| formula | symmetry | system | theory | remark | result | observed |
|---|---|---|---|---|---|---|
| tetragonal Tl2CdGeTe4 | I-42m, no. 121 | - | DFT-PBEsol | - | volume 30.4 Å³/atom | volume 31.08 Å³/atom (175 K, diffraction) |
| trigonal Hf2Sn2PtSe10 | P3m1, no. 156 | - | rev-vdW-DF2 | doubtful | lattice constant c 29.90 Å | - |
| tetragonal Ru3Ag | P4/mmm, no. 123 | - | DFT-PBEsol | - | elastic constant C33 322.4 GPa; elastic constant C44 137.9 GPa; Poisson's ratio (Hill average) 0.298; longitudinal speed of sound in a polycrystal 5.795 km/s; transverse speed of sound in a polycrystal 3.108 km/s; elastic Debye temperature 427.0 K | - |
| monoclinic ZrHf3O8 | P2/m, no. 10 | neutral Va_{O} center (site 2 of 4), 24-atom supercell | DFT-r2SCAN | - | mean outward shift of the defect site's first shell of neighbours -0.013 Å; largest shift of a host atom 0.081 Å | - |
| monoclinic Sn3SiO8 | C2, no. 5 | - | DFT-r2SCAN | - | mean electron effective mass 0.31 m_e | - |
| monoclinic TiSnS2Se2 | P2/m, no. 10 | 2D slab, 1-layer | PW91 | - | density of states within about 0.2 eV of the Fermi level 0.218 states/eV per atom | - |
| rock-salt RbH | Fm-3m | neutral H vacancy, 32-atom cell | DFT-PBEsol | - | mean outward shift of the defect site's first shell of neighbours 0.108 Å; largest shift of a host atom 0.108 Å | - |
| monoclinic Al6PSb4As | Pm, no. 6 | - | DFT-r2SCAN | - | formation energy -0.35 eV/atom | - |
| cubic KRbAu2 | Fm-3m, no. 225 | neutral Va_{Au} center, 32-atom supercell | DFT-PBE | - | calculated widest gap near the Fermi level 0.564 eV; calculated gap between filled and empty levels 0.000 eV | - |
| orthorhombic SnSiO4 (010) | Cmmm, no. 65 | film thickness 15.9 Å | DFT-PBE | doubtful: it includes the strain energy of another functional's geometry | surface energy 1.08 J/m2 | - |
| monoclinic MoWS4 | C2/m, no. 12 | 2D slab, 2 layers thick | PBE+D3(BJ) | - | cleavage energy 0.56 J/m2 | - |
| normal spinel Mg2SnO4 | Fd-3m | V substituting for Sn, 1 in 4 | DFT-r2SCAN | - | net spin moment of the cell 0.923 μB; largest spin moment on one atom 0.860 μB | - |